Simulation summary

Formula  Symmetry  System  measured  Theory  Remark  Calculated electronic band gap [eV]
thorium nitride fluoride (ThNF)  R-3m, #166  (0001)-plane biaxial strain: +0.75%  unstrained ThNF (R-3m): band gap 3.0 eV (approximate experimental value)  HSE06  -  3.3
zincblende SiGe  -  -  Si0.5Ge0.5 (alloy, amorphous): optical gap 1.43 eV (film, hydrogenated a-Si,Ge:H, about 50 at.% Ge, magnetron sputtered, Tauc plot)  AM05  -  0.5
InGaP2  P3m1, #156  -2.25% axial strain in the [1-100] direction  unstrained Ga0.5In0.5P (alloy, F-43m): band gap 1.9 eV (298 K, direct, random alloy (disordered Ga/In))  EV93  -  1.1
InTaSe4  P2/c, #13  -  -  HISS+SOC  doubtful  0.4
magnesium telluride (MgTe)  Fm-3m, #225  +1.5% (001) biaxial strain, out-of-plane dimension fixed  unstrained MgTe (F-43m): band gap 3.6 eV  HSE06  -  0.9
Cs2InBiI6  R-3  -  -  revM06  -  2.5
Al6SbAsTe4  C2/m, #12  -  -  HSE06  -  0.0
TiVCr4  F-43m, #216  -  -  MS-PBEl  -  0.0